Computed values

PBEsol predicts that CoFe2Cu2 [P2/m] has a volume of 11.1 Å³/atom.

PBEsol gives BeCd3HgTe5 [P1] a volume of 31.3 Å³/atom.

optB88-vdW gives Nb2Al3 [P4/m] a volume of 16.5 Å³/atom.

HSE06 predicts that Ag2AuTlTiSe4 [P-42m] has a volume of 29.0 Å³/atom.

PBEsol predicts that Ba3SrTaNbS9 [P3m1] has a volume of 26.5 Å³/atom.

LDA predicts that PtN2O2 [R-3m] (at 1 GPa) has a volume of 12.3 Å³/atom.

EAM (force field) gives TiCu2Al [P4/mmm] a volume of 14.6 Å³/atom. In experiments on TiCu2Al (Fm-3m), the volume is 13.66 Å³/atom (diffraction).

HSE06 predicts that lead(IV) oxide (PbO2) [I4/m] (-3% axial strain in the [110] direction) has a volume of 17.2 Å³/atom. Measurements on unstrained PbO2 (P42/mnm) find a volume of 13.88 Å³/atom (diffraction).

PBEsol gives CdHg2Zn2Se5 [I-4m2] a volume of 26.1 Å³/atom.

r2SCAN predicts that AlB3N4 [P-43m] (+1.5% axial strain in the [111] direction) has a volume of 7.1 Å³/atom.

SevenNet-l3i5 (machine-learned potential) predicts that PdB [I4/mmm] has a volume of 13.2 Å³/atom.

r²SCAN+D3(BJ) gives BiGaSeO6 [P312] a volume of 11.9 Å³/atom.

SevenNet-l3i5 (machine-learned potential) gives CdZnSi2SbP3 [P1] (under 8 GPa) a volume of 20.4 Å³/atom.

r²SCAN+SOC predicts that KTlH2Cl4 [I422] has a volume of 24.1 Å³/atom.

TM predicts that TaNi4Cu [F-43m] has a volume of 11.7 Å³/atom.

r2SCAN gives KAsF4 [C2] (+0.75% biaxial strain in the (001) plane) a volume of 17.1 Å³/atom.

r2SCAN gives In3GaN2As2 [P3m1] a volume of 20.2 Å³/atom.

MACE-MPA-0 (machine-learned potential) gives LaHf2CoIr [Cmcm] a volume of 21.7 Å³/atom.

r2SCAN predicts that Ga2AlP2As [Imm2] ((010) biaxial strain, ε = +1%) has a volume of 21.4 Å³/atom.

PBEsol predicts that Ba2Sr2Ti2Te7Se [P1] has a volume of 34.2 Å³/atom.

r²SCAN+D3(BJ) gives YCd2SbO6 [R3] a volume of 13.0 Å³/atom.

PBEsol gives HfCuPtPd [Pmmm] a volume of 15.2 Å³/atom.

SevenNet-0 (machine-learned potential) gives Mg2Hg5Se2Te5 [R3m] a volume of 34.1 Å³/atom.

HSE03 predicts that In2GeS [R-3m] has a volume of 22.7 Å³/atom.